First-principles data

Within GGA-PBEsol, orthorhombic HfTi3C3N (#38) is found to have a volume per atom of 10.4 Å³ per atom.
tetragonal Bi3SnIn2Au4Sb2 (#121) was studied in PET-MAD-S 1.6 (machine-learned potential), where its volume per atom equals 26.7 Å³ per atom.
Within r2SCAN meta-GGA, orthorhombic ordered YAs0.75Sb0.25 (#65) is found to have a volume per atom of 26.0 Å³ per atom.
Within r2SCAN+D3(BJ), tetragonal TeO2 (#135) is found to have a volume per atom of 16.2 Å³ per atom. Measurements on TeO2 (P41212) find a volume of 14.66 Å³/atom (diffraction).
CaAl2Se4 (I422) was studied in GGA-PBEsol, where its volume per atom equals 24.4 Å³ per atom.
Ba3AsCl3 (Pm-3m) was studied in DFT-LDA, where its volume per atom equals 35.6 Å³ per atom.
Within rev-vdW-DF2, 3R-WS2 (+1.2% uniaxial strain along [1-100]) is found to have a volume per atom of 18.1 Å³ per atom. As measured, unstrained WS2 (R3m) has a volume of 17.74 Å³/atom (diffraction).
half-Heusler IrTaGe was studied in r2SCAN meta-GGA, where its volume per atom equals 17.9 Å³ per atom.
orthorhombic ordered YSc0.5In0.5N2 (#65) was studied in r2SCAN meta-GGA, where its volume per atom equals 13.4 Å³ per atom.
monoclinic Ti8TaZrHf2 (#12) was studied in HSE12s, where its volume per atom equals 18.7 Å³ per atom.
Within GGA-PBEsol, tetragonal ordered SrScIn0.75Ga0.25 (#107) (-2% uniaxial strain along [110]) is found to have a volume per atom of 30.0 Å³ per atom.
Within r2SCAN meta-GGA, monoclinic SnPb5S2Te4 (#6) (-3.6% biaxial strain in the (100) plane) is found to have a volume per atom of 31.3 Å³ per atom.